Computed values

GGA-PBEsol gives Pt substituting for Te in TeO3 (R-3c) (1 in 8) a net spin moment of the cell of 1.996 μB and a largest spin moment on one atom of 0.481 μB.

r²SCAN predicts that Ca3Y3AgS8 (R-3m) has a calculated widest gap near the Fermi level of 0.469 eV and a calculated gap between filled and empty levels of 0.469 eV.

r²SCAN gives La2CuGa4Al3 (C222) a lattice constant a of 6.127 Å, a lattice constant b of 6.136 Å and a lattice constant c of 10.59 Å.

In experiments on NbSe2 (P63/mmc), a = 3.445 Å (powder X-ray diffraction). r2SCAN+D3(BJ) gives 2H-NbSe2 (P63/mmc) a lattice constant a of 3.459 Å.

SOGGA11 predicts that K replacing Sr (KSr) in CsSrBi (P4/nmm) (site fraction 1/8) (remark: doubtful) has a net spin moment of the cell of 0.487 μB and a largest spin moment on one atom of 0.032 μB.

rev-vdW-DF2 gives rock-salt BaO (Fm-3m) a hole mass (harmonic mean over directions) of 1.011 m_e.

DFT-LDA predicts that a neutral Sn vacancy (VSn) (site 1 of 5) in Sn5Ge11 (P1) (supercell size: 48 atoms) has a density of states within about 0.4 eV of the Fermi level of 0.174 states/eV per atom.

r²SCAN predicts that N replacing O (NO) in Rb3WO3F3 (R3) (site fraction 1/9) has a net spin moment of the cell of 1 μB.

HSE predicts that the Ca5Mg (110) surface (P4/mmm) (t_film = 8.4 Å) has a density of states within about 0.2 eV of the Fermi level of 0.822 states/eV per atom.

HSE06+D3 gives a sheet of Mg2SeI2 (P-3m1) (3 layers) a mean distance to the nearest neighbour of 2.816 Å, a height between the outermost atoms of 27.11 Å and a mean spacing of the layers of 10.31 Å.

r2SCAN+D4 predicts that the (100) surface of FrNa2P (Pmmn) (9.9 Å film) has an electron affinity of 2.34 eV.

HSE gives the RuCo2Ni2Al5 (11-20) surface (Cm) (t_film = 8.1 Å) a work function of 4.84 eV.

HSE gives S substituting for P (site 5 of 5) in Al6P5Sb (P3m1) (1 in 15) a substitution energy of 0.71 eV.

PET-MAD-S 1.6 (machine-learned potential) predicts that BaSr2Ca3 (P4/mmm) (remark: doubtful: it relaxed to a cell whose proportions differ from the given one's by over 8%) has a shear modulus (Hill average) of 5.65 GPa, a Young's modulus (Hill average) of 14.78 GPa, an elastic constant C11 of 14.12 GPa, an elastic constant C12 of 11.64 GPa, an elastic constant C13 of 12.47 GPa and an elastic constant C33 of 14.40 GPa.

BEEF-vdW gives a neutral Zn vacancy (VZn) in GdZnAsO (P4/nmm) (supercell size: 32 atoms) (remark: doubtful) a net spin moment of the cell of 55.7 μB and a largest spin moment on one atom of 6.739 μB.

HSE12 predicts that the CoNi5 (110) surface (P4/mmm) (t_film = 6.9 Å) (remark: doubtful: the run may have ended in a false, metastable or unconverged electronic or spin state) has a net moment of 1.10 μB/atom.